Formula  Symmetry  System  observed  Theory  Remark  Work function Φ [eV]
Ce2BiO2  I4/mmm, no. 139  (101) facet, film thickness 3.8 Å  -  DFT-PBEsol  -  2.41
MnFe2  P-3m1, no. 164  (0001) facet, film thickness 9.5 Å  -  DFT-PBEsol  doubtful  4.18
C49 HfSi2  Cmcm  (100) surface, 7.3 Å film  HfSi2 (Cmcm): work function = 4.51 eV (298 K)  DFT (r2SCAN)  -  4.68
Co2FeAl  Fm-3m  (110) surface, 8.0 Å film  -  DFT-PBEsol  -  4.87
BiSbTe3  -  neutral Bi-on-Te antisite (Bi_Te) (next to 3 Bi and 3 Sb) in a sheet, 20-atom host supercell  -  DFT-PBE  -  5.01
Fe2CoNi  Cmcm, no. 63  (001) facet, film thickness 8.2 Å  -  DFT-PBE  -  4.74
TiWCN  P3m1  (11-20) surface, 8.6 Å film  -  DFT-PBEsol  -  4.25
MnWSi2  Amm2, no. 38  (010) facet, film thickness 9.0 Å  -  DFT-PBEsol  doubtful  4.70
AgCuO2  C2/m  (010) surface, 4.2 Å film  -  DFT-PBE  -  5.19
WCr2Si6  C222  (001) surface, 6.4 Å film  -  DFT-PBEsol  doubtful  4.45
PdSeS  Pca21, no. 29  (100) facet, film thickness 11.4 Å  -  DFT-PBE  -  5.07
Th2Cu  -  (101) slab, about 9 Å thick, with zinc in place of the outermost copper  -  DFT-PBEsol  -  3.42
ScNb2VB4  Amm2, no. 38  (010) facet, film thickness 5.0 Å  -  RPBE  -  3.26
epsilon-TaN  P-62m, no. 189  (10-10) facet, film thickness 10.6 Å  TaN (phase not stated): work function = 4.3 eV (film, approximate, gate metal)  DFT (r2SCAN)  -  3.70
MnP-type VAs  Pnma, no. 62  (001) facet, film thickness 9.4 Å  -  DFT-PBE  -  4.62
γ-TiCu  P4/nmm  (101) surface, 13.8 Å film  -  DFT-PBE  -  4.30
NbSn2  Fddd  (010) surface, 5.0 Å film  -  r²SCAN+rVV10  -  4.05
Bi  -  (11-20) slab, about 14 Å thick, with tin in place of the outermost bismuth  -  DFT-PBEsol  -  3.99
GaAl3  P21/m  (100) surface, 19.9 Å film  -  PBEsol+D3(BJ)  -  4.29
Ru2GeSi  -  (100) film, about 10 Å thick, with Pd for the outermost Ge  -  DFT-PBE  -  4.59
GeSb2STe3  -  neutral Sb vacancy (site 1 of 2) in a sheet, 28-atom cell  -  DFT-PBEsol  doubtful  5.04
AuSn2  Fm-3m, no. 225  (111) facet, film thickness 15.4 Å  -  revPBE  -  3.86
RuRhO4  P21/c  (001) surface, 10.3 Å film  -  r²SCAN+rVV10  -  5.61
TaWS4  -  freestanding sheet  -  DFT-PBEsol  -  5.87
CoNiCu  -  (100) slab, thickness ≈ 12 Å, indexed as {0001} in the underlying hexagonal cell, Ir substituted for the outermost Co  -  DFT (r2SCAN)  -  5.67
RuO2  -  (100) film, about 9 Å thick  -  DFT (LDA)  -  5.96
Pb4SSeTe2  C2/m, no. 12  (010) facet, film thickness 6.6 Å  -  DFT-PBEsol  -  4.39
V2MnFe  P4/mmm, no. 123  (110) facet, film thickness 8.0 Å  -  DFT (r2SCAN)  doubtful  4.65
NbWS2Te2  Cm, no. 8  freestanding sheet, 2-layer slab  -  rev-vdW-DF2  doubtful  5.00
LiTiO2  I41/amd, no. 141  (001) facet, film thickness 6.3 Å  -  DFT (LDA)  -  2.76
AuBiAsCl  R3m  sheet, 1 layer  -  PBE+D3(BJ)  doubtful  5.01
1T'-MoTe2  -  freestanding sheet, 2-layer slab  MoTe2 (1T' (monoclinic), P21/m): work function = 4.5 eV (film, UPS)  DFT-PBE  -  4.47